Calculations on CdZn5O6 (No. 156) with HSEsol yield a computed band gap of 1.61 eV.

With PBE, we obtain for ordered ZnGa0.5Al1.5 (No. 47) (at 3 gigapascals) a computed band gap of 0.00 eV.

Calculations on YInN2 (No. 123) with LAK yield a computed band gap of 0.15 eV.

With HSE06@PBE, we obtain for ZrO2 (No. 29) (uniaxially strained by +3% along [010]) a computed band gap of 5.69 eV. As measured, unstrained ZrO2 (P21/c) has a band gap of 5.5 eV.

With PBE, we obtain for BaAgAs (No. 194) (remark: doubtful: so small a gap may close between the k-points) a computed band gap of 0.02 eV.

With revPBE, we obtain for Ca2ZrSnO6 (P4/mmm) a computed band gap of 2.61 eV.

With PBE, we obtain for Ta3CN2 (No. 38) ((001) biaxial strain, ε = -1.5%) a computed band gap of 0.00 eV.

With PBE, we obtain for IrNiGeSi (No. 31) (at the lattice parameters of IrPtGeSi) a computed band gap of 0.00 eV.

Calculations on Pb2TeS (R-3m) with PBE0 yield a computed band gap of 1.62 eV.

With r2SCAN+D4, we obtain for ordered Ga0.2Al0.8P0.8As0.2 (No. 160) a computed band gap of 1.72 eV.

Calculations on Be5Sc (P6/mmm) (-1.5% biaxial strain in the (0001) plane, other dimensions held) with r²SCAN yield a computed band gap of 0.00 eV.

Calculations on ordered YSc2.5Ga0.5N4 (No. 123) ((001) biaxial strain, ε = -1%) with HSE06 yield a computed band gap of 1.11 eV.